Q: What does SCAN give for SrGe₂ (strontium digermanide) in R-3m, No. 166?
A: The volume is 26.5 Å³/atom.
When SrGe2 (P-3m1) is measured, the volume is 25.11 Å³/atom (diffraction).

Q: What does hybrid DFT (HSE06) give for Mg4AuAl in I422?
A: The volume is 20.5 Å³/atom.